{"formula": "Si4C3Ge", "sg": "Amm2", "case": "+2% uniaxial strain along [001]", "xc": "r2SCAN+D3(BJ)", "N(E) within ~0.2 eV of EF [states/eV per atom]": 0.095}
{"formula": "tetragonal MnAu2", "sg": "I4/mmm", "xc": "WC", "N(E) within ~0.2 eV of EF [states/eV per atom]": 0.312, "⟨vF⟩ [10⁵ m/s]": 8.020, "spin polarisation of the electronic states near the Fermi level [%]": -0.90, "largest local magnetic moment (spin contribution) [μB]": 3.828, "experiment": "ordered moment = 3.6 μB (powder, for Mn, 0 K, neutron diffraction)"}
{"formula": "orthorhombic Si3CGe2", "sg": "Imm2", "xc": "PBE", "N(E) within ~0.2 eV of EF [states/eV per atom]": 0.082}
{"formula": "monoclinic Ru2PtNi", "sg": "C2/m", "case": "with the lattice vectors of Fe2PtNi", "xc": "RPBE", "N(E) within ~0.2 eV of EF [states/eV per atom]": 1.357, "⟨vF⟩ [10⁵ m/s]": 3.260}
{"formula": "rhombohedral ZnGePAs", "sg": "R3m", "case": "+2% (0001) biaxial strain", "xc": "PBE", "N(E) within ~0.2 eV of EF [states/eV per atom]": 0.228, "⟨vF⟩ [10⁵ m/s]": 4.097, "strain energy per atom [meV per atom]": 7.301, "mean in-plane normal stress in the tension-positive convention [GPa]": 2.637}
{"formula": "cubic perovskite CaMoO3", "sg": "Pm-3m", "xc": "PBEsol", "N(E) within ~0.2 eV of EF [states/eV per atom]": 0.347}
{"formula": "tetragonal La6HgInC2", "sg": "P4/mmm", "xc": "PBEsol", "N(E) within ~0.2 eV of EF [states/eV per atom]": 0.980}
{"formula": "eta-Hf3N2", "sg": "R-3m", "xc": "r2SCAN+rVV10", "N(E) within ~0.2 eV of EF [states/eV per atom]": 0.261}
{"formula": "hexagonal SrAu5", "sg": "P6/mmm", "case": "uniaxial strain ∥ [0001]: +1.5%, transverse dimensions constant", "xc": "LDA", "N(E) within ~0.2 eV of EF [states/eV per atom]": 0.296, "strain energy per atom [meV per atom]": 3.040, "uniaxial stress (tension positive) [GPa]": 3.349}
{"formula": "monoclinic PtWSe4", "sg": "P2/m", "case": "at 2 GPa", "xc": "LDA", "N(E) within ~0.2 eV of EF [states/eV per atom]": 0.553}
{"formula": "tetragonal Sn2P", "sg": "I4_1/amd", "xc": "r²SCAN", "N(E) within ~0.2 eV of EF [states/eV per atom]": 0.345}
{"formula": "orthorhombic CoCuAl2", "sg": "Cmme", "case": "+1.5% (001) biaxial strain", "xc": "PBE", "N(E) within ~0.2 eV of EF [states/eV per atom]": 0.128, "strain energy per atom [meV per atom]": 5.371}